Computed values

Al7 P4 Sb3 [R3m] / LDA (remark: doubtful: it includes the strain energy of another functional's geometry) / energy of formation: -0.33 eV per atom
Ga3Al2BAs6 [P3m1] / HSE06 / energy of formation: -0.34 eV per atom
Cd1 Se5 Zn4 [R3m] / r2SCAN+SOC / energy of formation: -0.81 eV per atom
Au2 Ga1 Sr1 Zn1 [I4̄m2] / r²SCAN / energy of formation: -0.60 eV per atom
Al1 Pt1 Ru1 Ti1 [P4mm] / TPSS / energy of formation: -0.87 eV per atom
Cs2 Na1 Ta1 Te4 [I4̄2m] / PBEsol / energy of formation: -0.71 eV per atom
Cd4Bi2O [I4/mmm] / r²SCAN / energy of formation: -0.20 eV per atom
As1 Cd1 P1 Si1 [I2₁2₁2₁] / optB86b-vdW / energy of formation: -0.13 eV per atom
Cd1 Mg4 S6 Zn1 [C2/m] / PBEsol / energy of formation: -1.17 eV per atom
Mn5 Si1 [R32] / PBEsol / energy of formation: -0.19 eV per atom
Mg1 Se3 Te2 Zn4 [R3m] / HSE06 (remark: doubtful: it includes the strain energy of another functional's geometry) / energy of formation: -0.80 eV per atom
Cu1 Pt5 [Cmmm] / PBEsol / energy of formation: -0.08 eV per atom
As6 Ba3 N8 O6 [P3̄] / HSE06 / energy of formation: -0.85 eV per atom
Ba1 Cd1 In3 [I4̄m2] / LDA (remark: doubtful: it includes the strain energy of another functional's geometry) / energy of formation: -0.42 eV per atom
AlB2-type YB2 [P6/mmm] / HSE06 / energy of formation: -0.63 eV per atom
As1 Cs1 Zn1 [P4/nmm] / PBEsol / energy of formation: -0.41 eV per atom
Cs2 Mg1 Pb1 S2 Se2 [C2] / r2SCAN+SOC / energy of formation: -1.06 eV per atom
Au2 Y1 Zn3 [P6/mmm] / PBEsol / energy of formation: -0.52 eV per atom
Al1 Ni1 Sb1 [F4̄3m] / r²SCAN / energy of formation: -0.36 eV per atom
Cl1 I2 In2 Na1 [C2/c] / r²SCAN / energy of formation: -1.08 eV per atom
Co1 Ge1 Ir1 Ti1 [I4̄m2] / PET-OMat-S (machine-learned potential) / energy of formation: -0.56 eV per atom
Ge1 In1 N2 Nb4 [P6̄m2] / MS-B86bl (remark: doubtful: it includes the strain energy of another functional's geometry) / energy of formation: -0.60 eV per atom
Al3 Zn2 [R3̄m] / SevenNet-0 (machine-learned potential) / energy of formation: 0.00 eV per atom
Ni1 Pt1 Rh10 [I4/mmm] / r2SCAN+rVV10 / energy of formation: 0.00 eV per atom
C1 Ga1 Sc3 [P6₃/mmc] / SOGGA / energy of formation: -0.58 eV per atom
I7 In1 Pb1 Sn1 [Cm] / r²SCAN / energy of formation: -0.78 eV per atom
Co1 Mn4 Pd1 V6 [I4/mmm] / MS-B86bl (remark: doubtful: it includes the strain energy of another functional's geometry) / energy of formation: -0.20 eV per atom
Mg5 O2 Te3 [I4̄m2] / HSE06 / energy of formation: -1.46 eV per atom
Hf1 N2 Y1 [R3̄m] / r2SCAN+SOC / energy of formation: -1.98 eV per atom
K1 S2 Sc1 [R3̄m] / WC / energy of formation: -1.92 eV per atom
Nb1 P1 Sb1 W1 [Imm2] / r²SCAN / energy of formation: -0.24 eV per atom
BaV2O6 [C222] / HSE06 / energy of formation: -2.73 eV per atom [observed: formation enthalpy = -2280 kJ/mol (298 K, thermochemical tables)]